DFT results

compound & symmetry & case & method & remark & result & expt. \\
\hline
Pt4Co & #87 & - & OFR2 & - & magnetic moment 0.54 μB/atom & - \\
ordered PbS0.4Se0.4Te0.2 & #160 & - & MACE-MPA-0 (machine-learned potential) & - & volume 30.0 Å³/atom & - \\
InAgCa2Te4 & #121 & - & PBEsol & - & electron effective mass 0.18 m_e & - \\
TiAg5 & P-62m & - & PBEsol & - & resistivity times mean free path, ρλ (in the basal plane) 10.93 10⁻¹⁶ Ω m²; resistivity times mean free path, ρλ (along c) 11.38 10⁻¹⁶ Ω m²; Poisson's ratio (Hill average) 0.345; longitudinal speed of sound in a polycrystal 4.330 km/s; transverse speed of sound in a polycrystal 2.108 km/s; elastic Debye temperature 277.1 K & - \\
Sn2CuPd & #225 & - & vdW-DF2 & - & volume 21.9 Å³/atom & - \\
molybdenum trisulphide & #62 & - & LDA+U & - & theoretical smallest direct gap 1.198 eV & - \\
MoTi2Ta2P5 & #187 & - & PBEsol & - & magnetic moment 0.07 μB/atom & - \\
Hg3BeTe4 & #156 & - & PBEsol & - & volume 31.3 Å³/atom & - \\
NbCu3SeTe3 & #160 & - & r²SCAN & - & volume 25.6 Å³/atom & - \\
Ti3Ge & #223 & fixed Ti3Sn cell & PBEsol & - & magnetic moment 0.00 μB/atom & - \\
ordered Mg0.5Zn0.5Sr & #225 & - & LDA (VWN)+SOC & - & density of states within about 0.2 eV of the Fermi level 0.712 states/eV per atom; mean Fermi velocity 4.449 10⁵ m/s & - \\
HfSn3Zr4N2 & Fmmm & - & HSE03 & - & density of states within about 0.2 eV of the Fermi level 0.616 states/eV per atom & - \\
HfYB4 & #191 & - & PBEsol & - & resistivity times mean free path, ρλ (in the basal plane) 11.41 10⁻¹⁶ Ω m²; resistivity times mean free path, ρλ (along c) 15.06 10⁻¹⁶ Ω m²; Poisson's ratio (Hill average) 0.131; longitudinal speed of sound in a polycrystal 7.804 km/s; transverse speed of sound in a polycrystal 5.085 km/s; elastic Debye temperature 753.5 K & - \\
chalcopyrite zinc silicon diphosphide & #122 & - & r²SCAN & - & lattice constant a 5.377 Å; lattice constant c 10.47 Å; density 3.411 g/cm³; mean distance to the nearest neighbour 2.283 Å; mean distance from P to its 4 nearest neighbours 2.309 Å & a = 5.4, c = 10.44 Å, density 3.35 g/cm³ (298 K, pycnometry) \\
GaAlMg3Se6 & #160 & -1.5% strain applied along the [1-100] axis & r2SCAN+D3(BJ) & - & volume 23.9 Å³/atom & - \\
B2NP & R3m & - & PBEsol & - & elastic constant C44 174.1 GPa; Poisson's ratio (Hill average) 0.185; Vickers hardness (empirical estimate) 26.80 GPa; longitudinal speed of sound in a polycrystal 12.00 km/s; transverse speed of sound in a polycrystal 7.457 km/s; elastic Debye temperature 1192 K & - \\
SnCu2Ca2 & #65 & - & PBEsol & - & density of states within about 0.2 eV of the Fermi level 0.484 states/eV per atom; Drude plasma energy (mean over directions) 5.246 eV; resistivity times mean free path, ρλ (mean over directions) 13.39 10⁻¹⁶ Ω m² & - \\
ordered Ba0.5Sr0.5Sc2S2Se2 & #21 & - & MS2 & doubtful: it includes the strain energy of another functional's geometry & energy of mixing from BaSc2S2Se2 and SrSc2S2Se2 in the Cccm structure 1.483 meV/atom & - \\
ZrSc2CaO6 & #146 & - & PET-MAD-S 1.6 (machine-learned potential) & - & volume 12.5 Å³/atom & - \\
ordered Ti0.5Zr0.5Cu & #99 & - & HSE06 & - & volume 15.9 Å³/atom & - \\
Ca2LaTaO6 & R-3 & - & r2SCAN+D3(BJ)-ATM & - & hole mass (harmonic mean over directions) 2.831 m_e & - \\
trilithium niobate & #139 & pressure: 9 GPa & DSH & - & theoretical band gap 3.35 eV & - \\
Al8Ru3Fe & #71 & - & r²SCAN & - & mean distance from Fe to its 14 nearest neighbours 2.746 Å & - \\
ordered Y2In0.5Ga0.5N3 & #10 & - & PET-OMat-S (machine-learned potential) & - & bulk modulus 156 GPa & - \\